Computed values

PBE+D3(BJ) run on TaMo3S6Se2 (Pm), ε_biax = -2% in the (001) plane finished: distance from tantalum to the furthest atom in its first coordination sphere = 2.555 Å, out-of-plane strain ε⊥ for the (001) orientation = 0.716 %
r²SCAN run on LiHTa2O6 (R3) finished: average volume per atom = 9.6 Å3/atom
PBEsol run on CoPd3Ni2Si3 (I-4m2) finished: E_form = -0.17 eV atom⁻¹
PBEsol run on ordered Ga0.5Sc0.5BN2 (Cm) finished: static k value = 17.5
PW91 run on ZrGeO4 (Cmmm), pressure: 4.5 GPa finished: average volume per atom = 11.2 Å3/atom [measured: ZrGeO4 (I41/a) at ambient pressure: volume = 10.41 Å³/atom (diffraction)]
PBEsol run on Pb2HfSnO6 (I4mm), on the lattice of Pb2HfTiO6 finished: frequency of the lowest Γ-point optical mode (negative values denote imaginary frequencies) = -136.4 cm-1, mean electronic dielectric constant ε∞ = 6.056, orientationally averaged refractive index in the long-wavelength limit = 2.461, Δn (ne − no) = -0.064
MACE-MPA-0 (machine-learned potential) run on Ba2LiScO4 (P4/mmm), ε_biax = -0.5% in the (001) plane finished: average volume per atom = 17.5 Å3/atom
PET-OMat-S (machine-learned potential) run on Pb7S4Se3 (R-3m), R-3m configuration, 29% heteroatomic pairs finished: average volume per atom = 28.3 Å3/atom